{"compound": "HfNiP", "space_group": "P-6m2", "system": "-2.4% (0001) biaxial strain", "method": "r²SCAN", "volume [Å³/atom]": 14}
{"compound": "LaO2", "space_group": "I4/mmm", "method": "GGA-PBEsol", "volume [Å³/atom]": 13}
{"compound": "rock-salt SrO", "space_group": "Fm-3m", "system": "-2.4% biaxial strain in the (110) plane", "method": "GGA-PBEsol", "volume [Å³/atom]": 16, "experimental value": "unstrained SrO (Fm-3m): volume = 17.19 Å³/atom (298 K, diffraction)"}
{"compound": "Y3As2", "space_group": "R-3m", "method": "PET-OMat-S (machine-learned potential)", "volume [Å³/atom]": 28}
{"compound": "ZrIrCu", "space_group": "Cmcm", "method": "AM05", "volume [Å³/atom]": 16}
{"compound": "Sr2Ni2OSe2F2", "space_group": "I4/mmm", "system": "at 12 GPa", "method": "HSE06", "volume [Å³/atom]": 14}
{"compound": "Ge7C", "space_group": "Amm2", "system": "-1.6% biaxial strain in the (001) plane", "method": "HSE06", "volume [Å³/atom]": 20}
{"compound": "cubic BAs", "space_group": "F-43m", "system": "-1.5% [001] uniaxial strain", "method": "GFN1-xTB (tight binding)", "volume [Å³/atom]": 13, "experimental value": "unstrained BAs (F-43m): volume = 13.63 Å³/atom (diffraction)"}
{"compound": "Fr2Li3Br5", "space_group": "C2/m", "method": "r²SCAN", "volume [Å³/atom]": 33}
{"compound": "In3Al2P3As2", "space_group": "R3m", "system": "at 1.5 GPa", "method": "HSE06", "volume [Å³/atom]": 24}
{"compound": "NiTe", "space_group": "R-3m", "system": "-1% [1-100] uniaxial strain", "method": "r2SCAN+D3(BJ)", "volume [Å³/atom]": 21, "experimental value": "unstrained NiTe (P63/mmc): volume = 18.15 Å³/atom (diffraction)"}
{"compound": "Mg2RuGa3", "space_group": "R-3m", "system": "-1% (0001) biaxial strain", "method": "SevenNet-l3i5 (machine-learned potential)", "volume [Å³/atom]": 17}
{"compound": "CuSnSb", "space_group": "P3m1", "method": "SevenNet-l3i5 (machine-learned potential)", "remark": "doubtful: it relaxed to a cell whose proportions differ from the given one's by over 8%", "volume [Å³/atom]": 25}
{"compound": "ZrRuZnIn", "space_group": "F-43m", "method": "r²SCAN", "volume [Å³/atom]": 17}
{"compound": "Cs2ZnCl5", "space_group": "P4/mmm", "method": "HSE06", "volume [Å³/atom]": 33}
{"compound": "cinnabar-type HgO", "method": "rVV10", "volume [Å³/atom]": 17, "experimental value": "HgO (Imm2): volume = 16.13 Å³/atom (diffraction)"}